Cd2Mg2SeTe3 [Pmm2, No. 25], substitutional P impurity at the Te site (P_Te) (site 1 of 2), 1 of 12 replaced
functional: HSE06
calculated widest gap near the Fermi level: 2.023 eV
calculated gap between filled and empty levels: 0.000 eV

zinc oxide [I4cm, No. 108]
functional: OFR2
calculated widest gap near the Fermi level: 0.879 eV
calculated gap between filled and empty levels: 0.879 eV
lab value: ZnO (wurtzite, P63mc): band gap = 3.37 eV

AlSc4YN6 [P2/m, No. 10], neutral Sc-site vacancy (V_Sc) (site 2 of 2), supercell of 24 atoms
functional: DD-r2SCANH
remark: doubtful: the moment doesn't fit the electron count, so bands are partly filled on this k-mesh
calculated widest gap near the Fermi level: 0.336 eV
calculated gap between filled and empty levels: 0.000 eV
net spin moment of the cell: 2.25 μB
largest spin moment on one atom: 0.542 μB

beryllium telluride [P42/mnm, No. 136], substitutional Bi impurity at the Te site (Bi_Te), 1 of 16 replaced
functional: OFR2
calculated widest gap near the Fermi level: 1.656 eV
calculated gap between filled and empty levels: 0.000 eV
lab value: undoped BeTe (F-43m): band gap = 2.8 eV (indirect)

ZnCd3Se4 [Amm2, No. 38], substitutional Sb impurity at the Cd site (Sb_Cd) (site 2 of 2), 1 of 12 replaced
functional: HSE06
calculated widest gap near the Fermi level: 1.526 eV
calculated gap between filled and empty levels: 0.000 eV

CdPb3S2Te2 [Pm, No. 6]
functional: HSE06
calculated widest gap near the Fermi level: 0.792 eV
calculated gap between filled and empty levels: 0.792 eV

AlIn5As6 [C2, No. 5], substitutional Ga impurity at the Al site (Ga_Al), 1 of 4 replaced
functional: r2SCANh
calculated widest gap near the Fermi level: 0.943 eV
calculated gap between filled and empty levels: 0.943 eV

RhSrNaF6 [P312, No. 149], neutral Cu interstitial (Cu_i), supercell of 27 atoms
functional: r2SCAN
calculated widest gap near the Fermi level: 1.487 eV
calculated gap between filled and empty levels: 1.487 eV

Al3Ga2N5 [I-4m2, No. 119], neutral Ga-site vacancy (V_Ga), supercell of 50 atoms
functional: HSE06
calculated widest gap near the Fermi level: 1.972 eV
calculated gap between filled and empty levels: 1.197 eV
net spin moment of the cell: 3 μB
largest spin moment on one atom: 0.611 μB
lab value: Al0.6Ga0.4N (alloy, wurtzite, P63mc): band gap = 4.72 eV (film, 295 K, optical transmission)

Al4B2As3Sb3 [Cm], Se substituting for As (next to 1 B), 16.7% Se
functional: r2SCAN+D4
remark: doubtful
calculated widest gap near the Fermi level: 0.418 eV

ZnSnSe2 [Pmmn, No. 59], neutral H interstitial (H_i), supercell of 32 atoms
functional: HSE06
calculated widest gap near the Fermi level: 0.370 eV
calculated gap between filled and empty levels: 0.000 eV

potassium niobate [Amm2, No. 38]
functional: GW (G₀W₀@r2SCAN)
calculated widest gap near the Fermi level: 3.479 eV
calculated gap between filled and empty levels: 3.479 eV

Ba2P7I [P21/m, No. 11], substitutional S impurity at the P site (S_P) (site 5 of 5), 1 of 28 replaced
functional: HSE06
calculated widest gap near the Fermi level: 0.947 eV
calculated gap between filled and empty levels: 0.947 eV
net spin moment of the cell: 1 μB
largest spin moment on one atom: 0.198 μB

Hg2Zn2S3Se [Pm], Te substituting for S (site 2 of 3), 1 in 12
functional: HSE06
calculated widest gap near the Fermi level: 1.227 eV
calculated gap between filled and empty levels: 1.227 eV

CdAg3KC6N6 [P312, No. 149], neutral C-site vacancy (V_C), supercell of 34 atoms
functional: HSE06
calculated widest gap near the Fermi level: 3.120 eV
calculated gap between filled and empty levels: 3.120 eV
net spin moment of the cell: 2 μB
largest spin moment on one atom: 1.532 μB

zinc-blende AlAs [F-43m]
functional: HSE06@PBE
calculated widest gap near the Fermi level: 2.088 eV
calculated gap between filled and empty levels: 2.088 eV
lab value: band gap = 2.2 eV (0 K)

LiHg2AlSe4 [I-4]
functional: r2SCAN-L
calculated widest gap near the Fermi level: 1.216 eV
calculated gap between filled and empty levels: 1.216 eV

Cu2CdSiSe4 [Pmn21]
functional: HSEsol
calculated widest gap near the Fermi level: 1.601 eV
calculated gap between filled and empty levels: 1.601 eV

CaMg2Ti2O7 [Imm2], neutral Ti vacancy, 24-atom cell
functional: PBE0
remark: doubtful
calculated widest gap near the Fermi level: 2.133 eV

HgAg4Ge2S7 [Cc, No. 9], substitutional I impurity at the S site (I_S) (site 2 of 7), 1 of 14 replaced
functional: HSE06
remark: doubtful
calculated widest gap near the Fermi level: 0.955 eV

Ga6InSb7 [P1, No. 1]
functional: r2SCAN
calculated widest gap near the Fermi level: 0.273 eV
calculated gap between filled and empty levels: 0.273 eV

platinum disulfide [Fd-3m, No. 227], neutral Pt-site vacancy (V_Pt), supercell of 24 atoms
functional: HSE06
remark: doubtful: the cell, or its vacuum, may be too small for this result
calculated widest gap near the Fermi level: 0.866 eV
calculated gap between filled and empty levels: 0.866 eV
lab value: undoped PtS2 (P-3m1): band gap = 0.95 eV

Cd2Cs2OSe2 [C2/m, No. 12]
functional: HSE06
calculated widest gap near the Fermi level: 2.538 eV
calculated gap between filled and empty levels: 2.538 eV

Sr2CoNbO6 [Fm-3m]
functional: WC
calculated widest gap near the Fermi level: 0.514 eV
calculated gap between filled and empty levels: 0.514 eV

wurtzite CdSe [P63mc], Be substituting for Cd, 5.56% Be
functional: HSE12s
calculated widest gap near the Fermi level: 1.784 eV
calculated gap between filled and empty levels: 1.784 eV
lab value: undoped CdSe (P63mc): band gap = 1.74 eV (300 K)

AlIn3Cu4O8 [P-3m1, No. 164], neutral In-site vacancy (V_In) (site 2 of 2), supercell of 48 atoms
functional: r2SCAN
calculated widest gap near the Fermi level: 0.605 eV
calculated gap between filled and empty levels: 0.000 eV

orthorhombic molybdenum(VI) oxide, substitutional Fe impurity at the Mo site (Fe_Mo), x_Fe = 25%
functional: HISS
remark: doubtful
calculated widest gap near the Fermi level: 1.371 eV
lab value: undoped MoO3 (orthorhombic layered, Pnma): band gap = 3.0 eV

MgAg2SnSe4 [I-42m]
functional: HSE06
calculated widest gap near the Fermi level: 1.095 eV
calculated gap between filled and empty levels: 1.095 eV

Sc3Y2LaO9 [P1, No. 1], substitutional Ca impurity at the Y site (Ca_Y) (site 1 of 2), 1 of 4 replaced
functional: HSE06
calculated widest gap near the Fermi level: 3.567 eV
calculated gap between filled and empty levels: 1.365 eV
net spin moment of the cell: 1 μB
largest spin moment on one atom: 0.615 μB

NaPS3 [P21/m, No. 11], substitutional Cl impurity at the S site (Cl_S) (site 1 of 5), 1 of 24 replaced
functional: HSE06
calculated widest gap near the Fermi level: 1.505 eV
calculated gap between filled and empty levels: 1.505 eV
net spin moment of the cell: 1 μB
largest spin moment on one atom: 0.214 μB

PdFr2Br6 [Fm-3m, No. 225], neutral Fr-site vacancy (V_Fr), supercell of 36 atoms
functional: HSE06
calculated widest gap near the Fermi level: 1.638 eV
calculated gap between filled and empty levels: 0.000 eV
largest spin moment on one atom: 0.043 μB

α-zinc sulphate, substitutional As impurity at the O site (As_O) (site 2 of 3), x_As = 3.12%
functional: GW (G₀W₀@r2SCAN)
remark: doubtful
calculated widest gap near the Fermi level: 3.354 eV